Crystal, Symmetry, Case, Method, Remark, Result, expt.
triclinic CsSiS3, P-1, -, r2SCAN-L, -, CBM effective mass 1.00 mₑ, -
GaBr2I, P63/mmc, -1.5% biaxial strain in the (11-20) plane, r2SCAN, -, atomic volume 41 Å³/atom, -
orthorhombic ordered Sc0.625Ga0.375N, Immm, -, PET-OMAD-S (machine-learned potential), -, atomic volume 11 Å³/atom, -
diamond cubic elemental tin, -, [110]–[001] shear strain: +2.25%, TPSS, -, average DOS within approximately ±0.2 eV of the Fermi level 0.075 states/eV per atom; E_strain 1.299 meV per atom; shear stress τ 0.549 GPa, -
Bf-titanium monoboride, -, -, HSE06, -, calculated band gap 0.0 eV, "TiB (Pnma): band gap 0 eV (a metal, no gap)"
Ba2Sr2AsSbBr2, P2/m, -, r2SCAN, doubtful, hole effective mass (harmonic mean over directions) 0.695 mₑ, -
hexagonal Au5Se, P-62m, -, MACE-MPA-0 (machine-learned potential), -, atomic volume 19 Å³/atom, -
trigonal ordered In0.5Al1.5BSb3, P3m1, -, PET-OMat-S (machine-learned potential), -, GH 26.23 GPa; modulus of elasticity (Hill average) 67.62 GPa; elastic stiffness coefficient c11 83.81 GPa; elastic stiffness coefficient c12 34.37 GPa; elastic stiffness coefficient c13 32.04 GPa; elastic stiffness coefficient c33 122.0 GPa, -
tetragonal Au2Na5Ag, P-4m2, -, PBEsol, -, enthalpy of formation -0.1 eV/atom, -
CuAgHgI4, I-4, -, r2SCAN+D3(BJ), -, enthalpy of formation -0.5 eV/atom, -
tetragonal ordered GaAs0.8Sb0.2, I-4m2, -, PBEsol, -, atomic volume 24 Å³/atom, -
tetragonal MoPd3, I4/mmm, -, r2SCAN, -, Debye temperature derived from elastic moduli 388.2 K, -
tetragonal Y2ZnIn, P4/mmm, "+2.4% [001] uniaxial strain, lateral dimensions fixed", MS0, -, calculated band gap 0.0 eV, -
orthorhombic ordered In0.5Ga0.5As0.5P0.25Sb0.25, Cmm2, -, HSE06, -, enthalpy of formation -0.3 eV/atom, -
rhombohedral Ti2IrNi3, R-3m, -, PBEsol, doubtful, unscreened plasma energy averaged over polarisation directions 2.916 eV; Drude ħω_p (ab-plane component) 2.836 eV; Drude plasma energy ħω_p along the c axis 3.071 eV, -
cubic ordered CsSr0.5Ca0.5Cl3, Fm-3m, -, PET-MAD-S 1.6 (machine-learned potential), -, longitudinal wave speed cL in a polycrystal 3.721 km/s; aggregate shear-wave velocity VS 2.045 km/s; Debye temperature derived from elastic moduli 209.7 K, -
HfS, P63/mmc, -, r2SCAN, -, calculated band gap 0.0 eV, -
orthorhombic TiSi2C3, Pmm2, -, PBEsol, -, wavenumber of the lowest-lying optical phonon at the Brillouin zone centre (negative if imaginary) 127.1 cm^-1, -
V2GaC MAX phase, -, "(0001) in-plane biaxial strain of +3%, no out-of-plane cell relaxation", r2SCAN, -, wavenumber of the lowest-lying optical phonon at the Brillouin zone centre (negative if imaginary) 91.46 cm^-1, -
orthorhombic LaAg4Zn, Cmmm, -, PBEsol, without LO-TO splitting, highest-frequency Γ mode without LO–TO splitting 199 cm^-1, -
rhombohedral LaAuGa2, R-3m, "(0001) in-plane biaxial strain of +3%, no out-of-plane cell relaxation", AM05, -, calculated band gap 0.0 eV, -
cubic ScRhZn4, F-43m, -, HSE06, -, calculated band gap 0.6 eV, -
trigonal Pd9InSb2, P-3m1, -, SevenNet-0 (machine-learned potential), without LO-TO splitting, highest-frequency Γ mode without LO–TO splitting 168 cm^-1, -
cubic aluminium (Al), Fm-3m, -3.6% uniaxial strain parallel to [111], MEAM (force field), -, atomic volume 16 Å³/atom, unstrained Al (Fm-3m): volume 16.41 Å³/atom (diffraction)